First-principles data

DFT (LDA) gives HfZrTi2N4 (space group Pmmm, orthorhombic) a density of electronic states g(E) within roughly 0.2 eV on either side of the Fermi level of 0.388 states/eV per atom.

rVV10 predicts that Ni2FeClBr5 (space group P3m1, trigonal) has a density of electronic states g(E) within roughly 0.2 eV on either side of the Fermi level of 0.426 states/eV per atom, a spin polarisation of the electronic states near the Fermi level of -100 % and a highest spin magnetic moment among all atomic sites of 3.469 Bohr magnetons.

DFT (PBE) predicts that NbTaSi (space group Ima2, orthorhombic) has a density of electronic states g(E) within roughly 0.2 eV on either side of the Fermi level of 0.623 states/eV per atom.

DFT (PBE) gives TiNbCSi (space group R3m, rhombohedral) a density of electronic states g(E) within roughly 0.2 eV on either side of the Fermi level of 0.589 states/eV per atom and a Fermi velocity averaged over the Fermi surface of 4.221 10⁵ m/s.

DFT (r2SCAN) gives Au (space group Fm-3m, cubic) a density of electronic states g(E) within roughly 0.2 eV on either side of the Fermi level of 0.272 states/eV per atom, a Fermi velocity averaged over the Fermi surface of 14.16 10⁵ m/s, a Hill-averaged shear modulus G_H of 18.34 GPa, an E_VRH of 52.92 GPa, an elastic stiffness constant C11 of 169.2 GPa and an elastic stiffness constant C12 of 147.4 GPa. Experimentally, it has a shear modulus of 28 GPa (fcc, 293 K), a Young's modulus of 80 GPa, a C11 of 191 GPa (fcc) and a C12 of 161 GPa.

LDA (VWN) predicts that PtCo3SnS2 (space group R-3m, rhombohedral) (remark: doubtful) has a density of electronic states g(E) within roughly 0.2 eV on either side of the Fermi level of 0.937 states/eV per atom and a spin polarisation of the electronic states near the Fermi level of 1.07 %.

DFT (PBEsol) gives layered LiNiO2 (space group R-3m, rhombohedral) (+1.5% biaxial (0001) strain at constant perpendicular cell length) (remark: doubtful: the average over energy may be far from the value at the Fermi level itself, and can even change the other way) a density of electronic states g(E) within roughly 0.2 eV on either side of the Fermi level of 0.599 states/eV per atom.

DFT (r2SCAN) predicts that NiPt (space group R-3m, rhombohedral) (at p = 1.5 GPa) has a density of electronic states g(E) within roughly 0.2 eV on either side of the Fermi level of 0.678 states/eV per atom, a Fermi velocity averaged over the Fermi surface of 5.253 10⁵ m/s, a spin polarisation of the electronic states near the Fermi level of -49.67 % and a highest spin magnetic moment among all atomic sites of 0.934 Bohr magnetons. In experiments on Ni0.5Pt0.5 (alloy, Fm-3m) at ambient pressure, the ordered moment is 0.28 μB (for Ni, magnetic diffuse neutron scattering).

DFT (PBE) predicts that AuAlSn2 (space group P-3m1) has a density of electronic states g(E) within roughly 0.2 eV on either side of the Fermi level of 0.385 states/eV per atom and a Fermi velocity averaged over the Fermi surface of 7.379 10⁵ m/s.

DFT (LDA) gives Ni2CuSn (space group Amm2, orthorhombic) a density of electronic states g(E) within roughly 0.2 eV on either side of the Fermi level of 0.611 states/eV per atom.

DFT (PBE) gives TaMoSe4 (space group P-6m2, hexagonal) (at the lattice parameters of TaMoS4) a density of electronic states g(E) within roughly 0.2 eV on either side of the Fermi level of 0.465 states/eV per atom.

DFT (LDA) gives MoIrSi (space group F-43m, cubic) a density of electronic states g(E) within roughly 0.2 eV on either side of the Fermi level of 0.711 states/eV per atom and a Fermi velocity averaged over the Fermi surface of 3.945 10⁵ m/s.

RPBE predicts that TiMoCo (space group Ima2, orthorhombic) (+2.4% biaxial (100) strain at constant perpendicular cell length) has a density of electronic states g(E) within roughly 0.2 eV on either side of the Fermi level of 1.111 states/eV per atom.

DFT (PBEsol) predicts that MnCoNi2 (space group Pmmm, orthorhombic) ((001) plane strained biaxially by -1.6%) (remark: not the ground state) has a density of electronic states g(E) within roughly 0.2 eV on either side of the Fermi level of 1.330 states/eV per atom, a Fermi velocity averaged over the Fermi surface of 1.945 10⁵ m/s, a spin polarisation of the electronic states near the Fermi level of 7.71 %, a highest spin magnetic moment among all atomic sites of 2.366 Bohr magnetons, a strain-induced change in total energy of 8.072 meV atom⁻¹ and a mean biaxial stress (tension positive) of -7.149 GPa.

DFT (r2SCAN) predicts that LiInPtSn (space group F-43m, cubic) has a density of electronic states g(E) within roughly 0.2 eV on either side of the Fermi level of 0.240 states/eV per atom and a Fermi velocity averaged over the Fermi surface of 9.204 10⁵ m/s.

DFT (PBEsol) gives BaPt5 (space group P6/mmm, hexagonal) (+1% biaxial (11-20) strain at constant perpendicular cell length) a density of electronic states g(E) within roughly 0.2 eV on either side of the Fermi level of 0.641 states/eV per atom, a strain-induced change in total energy of 4.994 meV atom⁻¹ and a mean biaxial stress (tension positive) of 4.004 GPa.

DFT (PBEsol) predicts that FePtNi (space group P3m1, trigonal) ((0001) plane strained biaxially by -0.5%) has a density of electronic states g(E) within roughly 0.2 eV on either side of the Fermi level of 0.867 states/eV per atom, a Fermi velocity averaged over the Fermi surface of 4.051 10⁵ m/s, a spin polarisation of the electronic states near the Fermi level of -57.88 % and a highest spin magnetic moment among all atomic sites of 2.830 Bohr magnetons.

DFT (r2SCAN) predicts that PtAgCuAl (space group Pmmm, orthorhombic) (+0.5% uniaxial strain parallel to [010]) has a density of electronic states g(E) within roughly 0.2 eV on either side of the Fermi level of 0.341 states/eV per atom, a Fermi velocity averaged over the Fermi surface of 7.783 10⁵ m/s, a strain-induced change in total energy of 0.056 meV atom⁻¹ and a σ_uniaxial (tensile > 0) of 0.304 GPa.

DFT (PBE) gives a nanosheet of FeSe (+1% in-plane biaxial strain) (remark: doubtful) a density of electronic states g(E) within roughly 0.2 eV on either side of the Fermi level of 0.675 states/eV per atom.

DFT (PBE) predicts that Mo6IrAu (space group Pm-3, cubic) ((110) plane strained biaxially by +3%) has a density of electronic states g(E) within roughly 0.2 eV on either side of the Fermi level of 1.034 states/eV per atom, a strain-induced change in total energy of 26.29 meV atom⁻¹ and a mean biaxial stress (tension positive) of 8.938 GPa.

PBE+SOC gives Ni2SSe (space group P-6m2, hexagonal) (at p = 1.5 GPa) a density of electronic states g(E) within roughly 0.2 eV on either side of the Fermi level of 0.616 states/eV per atom and a Fermi velocity averaged over the Fermi surface of 3.782 10⁵ m/s.

PBE+D3(BJ) predicts that Hf2SSeTe2 (space group P3m1, trigonal) (at the lattice parameters of Mo2SSeTe2) has a density of electronic states g(E) within roughly 0.2 eV on either side of the Fermi level of 0.841 states/eV per atom.

DFT (LDA) predicts that CoNi3Ge2Si2 (space group P4mm, tetragonal) (+1.6% strain along the [001] axis, no transverse cell relaxation) has a density of electronic states g(E) within roughly 0.2 eV on either side of the Fermi level of 0.233 states/eV per atom.

DFT (PBEsol) gives WC-type NbN (+3% uniaxial strain parallel to [1-100]) a density of electronic states g(E) within roughly 0.2 eV on either side of the Fermi level of 0.120 states/eV per atom, a strain-induced change in total energy of 14.64 meV atom⁻¹ and a σ_uniaxial (tensile > 0) of 14.91 GPa.

DFT (PBEsol) predicts that In3Sn (space group Pmmn, orthorhombic) has a density of electronic states g(E) within roughly 0.2 eV on either side of the Fermi level of 0.512 states/eV per atom.

DFT (r2SCAN) gives Mg2Sb (space group Fm-3m, cubic) a density of electronic states g(E) within roughly 0.2 eV on either side of the Fermi level of 0.656 states/eV per atom and a Fermi velocity averaged over the Fermi surface of 7.851 10⁵ m/s.

DFT (PBEsol) predicts that Li2ScTaIr4 (space group R-3m, rhombohedral) has a density of electronic states g(E) within roughly 0.2 eV on either side of the Fermi level of 0.449 states/eV per atom.

DFT (PBEsol) gives TaNb (space group Pm-3m, cubic) a density of electronic states g(E) within roughly 0.2 eV on either side of the Fermi level of 1.404 states/eV per atom, a Fermi velocity averaged over the Fermi surface of 5.715 10⁵ m/s, a Hill-averaged shear modulus G_H of 55.04 GPa, an E_VRH of 151.1 GPa, an elastic stiffness constant C11 of 282.1 GPa and an elastic stiffness constant C12 of 156.1 GPa.

revPBE predicts that Mn3PtPdNi (space group Pmm2, orthorhombic) (remark: not the ground state) has a density of electronic states g(E) within roughly 0.2 eV on either side of the Fermi level of 0.457 states/eV per atom, a spin polarisation of the electronic states near the Fermi level of -34.27 % and a highest spin magnetic moment among all atomic sites of 3.930 Bohr magnetons.

DFT (PBE) predicts that Ag2Hg (space group I4/mmm, tetragonal) has a density of electronic states g(E) within roughly 0.2 eV on either side of the Fermi level of 0.287 states/eV per atom, a Fermi velocity averaged over the Fermi surface of 11.87 10⁵ m/s and a relative energy E_rel (reference: P6/mmm structure) of -56.99 meV atom⁻¹.

DFT (PBEsol) gives IrPt (space group R-3m) a density of electronic states g(E) within roughly 0.2 eV on either side of the Fermi level of 1.308 states/eV per atom, a Fermi velocity averaged over the Fermi surface of 4.905 10⁵ m/s and a relative energy E_rel (reference: Cmmm structure) of -143.6 meV atom⁻¹.

DFT (PBE) predicts that Ca2Pd3Ge (space group R-3m, rhombohedral) has a density of electronic states g(E) within roughly 0.2 eV on either side of the Fermi level of 0.313 states/eV per atom.